DFT results

When Sb4P3Cl3 (space group #8) is calculated with MACE-MPA-0 (machine-learned potential), the V/N is 32 Å^3/atom. When Zn4Se2STe (space group #6) is calculated with PET-MAD-S 1.6 (machine-learned potential), the V/N is 23 Å^3/atom. When Pb4S2SeTe (space group I-4m2) is calculated with r2SCAN meta-GGA, the V/N is 30 Å^3/atom. When In3AlP2As2 (space group #160) is calculated with DFT (PBE), the V/N is 26 Å^3/atom. When W3MoSe8 (space group Pmm2) is calculated with rev-vdW-DF2, the V/N is 21 Å^3/atom. In experiments on unstrained SiO2 (P41212), the volume is 14.36 Å³/atom (301 K, diffraction). When alpha-cristobalite silicon(IV) oxide (-1.5% [001] uniaxial strain) is calculated with Vashishta (force field), the V/N is 13 Å^3/atom. We ran r2SCAN meta-GGA on Hf4TiN5 (space group I4/mmm) and found that its V/N is 11 Å^3/atom. When Eu2Sm9Fe4In9 (space group #65) is calculated with PBE+U, the V/N is 26 Å^3/atom. We ran SevenNet-l3i5 (machine-learned potential) on MoSn2 (space group #180) ((0001) plane strained biaxially by -1.6%) and found that its V/N is 20 Å^3/atom. In experiments on unstrained Li (R-3m), the volume is 21.06 Å³/atom (20 K, diffraction). When 9R elemental lithium (space group #166) (+1% [0001] uniaxial strain) is calculated with PET-MAD-S 1.6 (machine-learned potential), the V/N is 21 Å^3/atom. When GeSi5N8 (space group Pm) (+1.5% biaxial strain in the (001) plane) is calculated with MACE-MPA-0 (machine-learned potential), the V/N is 11 Å^3/atom. When CdSnO2 (space group #11) (pressurized to 6 GPa) is calculated with PET-MAD-S 1.6+D3(BJ) (machine-learned potential), the V/N is 15 Å^3/atom.